DFT results

Q: What does GGA-PBEsol give for the (110) surface of chalcopyrite AgInS2 (I-42d) (4.1 Å film)?
A: The surface energy is 0.35 J/m2.

Task: estimate the GGA-PBE result for ZrOTe (P213).
Answer: formation energy -1.95 eV/atom

Q: What does GGA-PBEsol give for aluminum substituting for gallium (site 3 of 3) in rhombohedral ordered In0.5Ga1.5O3 (#146) (1 of 12 replaced)?
A: The lattice constant a is 5.125 Å, the lattice constant c is 13.65 Å, the mean distance from the doped site to its 6 nearest neighbours is 1.959 Å and the change in volume per atom is -0.786 %.

Task: estimate the GGA-PBEsol result for the trigonal ordered Hg0.5Zn0.5Te(11-20) surface (#156) (slab thickness = 6.7 Å).
Answer: mean distance to the nearest neighbour 2.637 Å, distance between the film's outermost nuclei 4.967 Å and shortest distance between two atoms 2.573 Å

Q: What does GGA-PBEsol give for a neutral Ge vacancy (site 2 of 2) in GeSi2N4 (Pm) (28-atom cell, from the pure elements)?
A: The formation energy is 9.33 eV.

Task: estimate the GGA-PBE result for a neutral vacancy on the phosphorus sublattice (site 3 of 6) in triclinic InGa5P6 (#1) (24 atoms/cell).
Answer: mean outward shift of the defect site's first shell of neighbours -0.116 Å and largest shift of a host atom 0.493 Å

Task: estimate the GGA-PBEsol result for the monoclinic BeHg2Zn(001) surface (#4) (slab thickness = 18.8 Å).
Answer: surface energy 0.33 J/m2

Task: estimate the GGA-PBE result for the β-gallium sesquioxide(100) surface (slab thickness = 12.1 Å).
Answer: calculated band gap 2.05 eV
Experiment gives bulk Ga2O3 (β, C2/m) an optical gap of 4.7 eV (single crystal, (100) face, UV transmission).

Q: What does LDA (VWN) give for Br substituting for S in Hf2S (P63/mmc) (1 in 8)?
A: The density of states within about 0.4 eV of the Fermi level is 0.516 states/eV per atom.

Task: estimate the HSE06@PBE result for a freestanding sheet of monoclinic ordered In0.5Ga0.5Se (#8) (1 monolayer) (remark: doubtful).
Answer: ionization potential 6.36 eV

Task: estimate the HSE06@PBE result for WSSe (P-3m1).
Answer: calculated band gap 1.16 eV
As measured, WSSe (P3m1) has an optical gap of 1.89 eV (film, 1 layer, 4 K, reflectance contrast and photoluminescence).

Task: estimate the r²SCAN result for a neutral In-on-P antisite (site 3 of 3) in In3P2Sb (P2) (24-atom cell, from the pure elements).
Answer: formation energy 1.68 eV